{"compound": "cubic dicesium tin hexaiodide", "space_group": "Fm3̄m", "method": "HSE06", "calculated lowest direct band-gap energy E_dir [eV]": 1.045}
{"compound": "BiSbTe3", "system": "sheet, +1.5% biaxial strain in its plane", "method": "LDA", "E_vac − E_CBM [eV]": 4.77}
{"compound": "tetragonal TiHfPb₂O₆", "space_group": "I4mm", "system": "at 7.5 GPa", "method": "r²SCAN", "remark": "without LO-TO splitting", "ω_max(Γ) [cm^-1]": 867}
{"compound": "cuprite red copper oxide", "method": "rVV10", "V/N [Å3/atom]": 13.4, "observed": "volume = 12.97 Å³/atom (diffraction)"}